DFT results

When PuPt2Si2 (#129) is calculated with LDA (remark: not the ground state), the magnetization M is 1.0 μB/atom.
When Mg4S2SeTe (#115) is calculated with r2SCAN, the average electron effective mass is 0.28 mₑ.
When Sr6Pt2Au (#162) ((0001)-plane biaxial strain: +2.4%) is calculated with HSE06, the calculated band gap Eg is 0.0 eV.
We ran PET-OMat-S (machine-learned potential) on MnFeSi2 (#225) and found that its longitudinal acoustic velocity (polycrystalline average) is 7.322 km s⁻¹, its aggregate shear-wave velocity VS is 3.797 km s⁻¹ and its θD from elastic constants is 573.9 K.
When rhombohedral BiAlO3 is calculated with HSE06, the V/N is 11 Å^3/atom.
We ran r2SCAN on Sr3BiO6 (#148) (uniaxial strain ∥ [0001]: -0.5%) and found that its average transverse strain is 0.100 %.
We ran DD-RSH-CAM on Kr (#225) (under 1 GPa) and found that its calculated band gap Eg is 12.1 eV. In experiments on Kr (solid, Fm-3m) at ambient pressure, the band gap is 11.7 eV (20 K, optical absorption).
When SrZn2O3 (#71) is calculated with rigid-ion Morse (force field) (remark: without LO-TO splitting), the highest-frequency Γ mode without LO–TO splitting is 644 cm⁻¹.
We ran CAM-B3LYP on AgI3 (#166) (under 1.5 GPa) and found that its calculated band gap Eg is 3.3 eV.
We ran HSE06 on SrRuO3 (#11) and found that its θD from elastic constants is 490.0 K. In experiments on SrRuO3 (orthorhombic distorted perovskite, Pnma), the Debye temperature is 368 K (ceramic, calorimetric, thermal relaxation calorimetry).
We ran PBEsol on Co5Ni2Si2Ge2 (#156) and found that its formation energy is -0.4 eV per atom.
We ran r2SCAN+D3(BJ) on TiVPtS6 (#8) and found that its magnetization M is 0.1 μB/atom.